DFT results

HfAg$_5$Sn$_2$ intermetallic in Pmm2, #25
functional: GGA-PBEsol
calculated electronic band gap: 0.0 eV

zinc aluminum selenide in Ama2, #40
functional: HSEsol
calculated electronic band gap: 2.5 eV
observed: ZnAl2Se4 (I-4): band gap = 3.52 eV (13 K, optical energy gap)

Fe5Co4Mn in P4/mmm
functional: GGA-PBE
net magnetic moment μ: 2.1 Bohr magnetons per atom

TlAlPAs in R3m, #160
functional: DFT-LDA
remark: without LO-TO splitting
maximum zone-center phonon frequency (no LO-TO splitting): 376 cm^-1